| crystal | symmetry | theory | result | experimental value |
|---|---|---|---|---|
| MgAl2O4 | Pmma | r²SCAN | volume 9.5 Å³/atom | MgAl2O4 (Fd-3m): volume 9.87 Å³/atom (diffraction) |
| Zr2SiOS2 | P4/nmm, tetragonal | PBE | density 5.18 g/cm³; energy above competing phases 26 meV/atom; cohesive energy 6.21 eV/atom; states at Fermi level 0.11 per eV per atom | - |
| TiFeCsO4 | Ima2, orthorhombic | r²SCAN | energy of formation -2.46 eV/atom | - |
| CsK2Sb | Fm-3m | PBE | net moment 0.00 μB/atom | - |